Simulation summary

In experiments on Fe3Al (Fm-3m), the ordered moment is 2.18 μB (for Fe). DFT (PBEsol) gives D03-ordered Fe3Al a near-Fermi-level density of states (DOS, window half-width ≈ 0.4 eV) of 1.050 states/eV per atom, a spin polarization ratio near the Fermi energy of -17.68 % and a largest on-site spin moment of 2.343 μ_B.
HISS gives the neutral point defect Pt_i in ScPtGe [Pnma] (24-atom cell) a near-Fermi-level density of states (DOS, window half-width ≈ 0.4 eV) of 0.224 states/eV per atom.
MS-PBEl predicts that LaIr4Se8 [R-3m] has a near-Fermi-level density of states (DOS, window half-width ≈ 0.4 eV) of 0.458 states/eV per atom.
r2SCAN+rVV10 predicts that the neutral point defect Ni_Sb in Zr3Ti3NiSb2 [P31m] (27-atom cell) has a near-Fermi-level density of states (DOS, window half-width ≈ 0.4 eV) of 0.995 states/eV per atom.
HSE06 hybrid DFT gives the point defect Pd_Co (next to 3 Co and 5 Ni) in Y2Co5Ni5 [Pmmm] (1 in 10) (remark: doubtful: the cells may be in different spin or electronic states, so their differences needn't come from the stated change) a near-Fermi-level density of states (DOS, window half-width ≈ 0.4 eV) of 0.317 states/eV per atom, a spin polarization ratio near the Fermi energy of -18.01 %, a net μ_spin per cell of 21.08 μ_B and a largest on-site spin moment of 2.156 μ_B.
r2SCAN meta-GGA predicts that the point defect Mg_In in Cu4In [C2/c] (1 in 6) has a near-Fermi-level density of states (DOS, window half-width ≈ 0.4 eV) of 0.283 states/eV per atom.
MS-PBEl gives HfCrPt6 [P4/mmm] a near-Fermi-level density of states (DOS, window half-width ≈ 0.4 eV) of 0.781 states/eV per atom, a spin polarization ratio near the Fermi energy of 46.58 % and a largest on-site spin moment of 3.206 μ_B.
TPSS gives CaYPd4Al2 [P-6m2] a near-Fermi-level density of states (DOS, window half-width ≈ 0.4 eV) of 0.508 states/eV per atom.
r2SCAN+D3(BJ)-ATM predicts that Zr2TiGaC [Cmcm] has a near-Fermi-level density of states (DOS, window half-width ≈ 0.4 eV) of 0.696 states/eV per atom and a formation energy referenced to the Cmcm phases of Ti3GaC and Zr3GaC of 48.51 meV atom⁻¹.
HSE06 hybrid DFT gives Ta2Nb6Co [Immm] a near-Fermi-level density of states (DOS, window half-width ≈ 0.4 eV) of 0.751 states/eV per atom and a formation energy referenced to the I4/mmm phases of Ta8Co and Nb8Co of 10.58 meV atom⁻¹.
r2SCAN+SOC gives Nb3WMo4 [P4/mmm] a near-Fermi-level density of states (DOS, window half-width ≈ 0.4 eV) of 0.552 states/eV per atom.
DFT (PBEsol) predicts that the neutral point defect Ca_Sb (site 3 of 3) in Ca2TiPd3Sb4 [P-4m2] (30-atom cell) has a near-Fermi-level density of states (DOS, window half-width ≈ 0.4 eV) of 0.516 states/eV per atom, a spin polarization ratio near the Fermi energy of 21.39 %, a net μ_spin per cell of 3.975 μ_B and a largest on-site spin moment of 1.136 μ_B.
HSE06 hybrid DFT predicts that a neutral Nb vacancy in TiNbGe [P-62m] (27-atom cell) has a near-Fermi-level density of states (DOS, window half-width ≈ 0.4 eV) of 0.367 states/eV per atom.
HSE06 hybrid DFT predicts that the point defect Mg_Pd (site 2 of 2) in alpha-NbPd3 (1 in 27) has a near-Fermi-level density of states (DOS, window half-width ≈ 0.4 eV) of 0.390 states/eV per atom.
HSE06 hybrid DFT gives Ga substituting for Ni in Ni [Fm-3m] (1 in 27) (remark: doubtful: the cells may be in different spin or electronic states, so their differences needn't come from the stated change) a near-Fermi-level density of states (DOS, window half-width ≈ 0.4 eV) of 0.308 states/eV per atom, a spin polarization ratio near the Fermi energy of -41.24 %, a net μ_spin per cell of 22.01 μ_B and a largest on-site spin moment of 0.992 μ_B.
HSE12s predicts that La2PdAu3Ge4 [P4mm] has a near-Fermi-level density of states (DOS, window half-width ≈ 0.4 eV) of 0.326 states/eV per atom.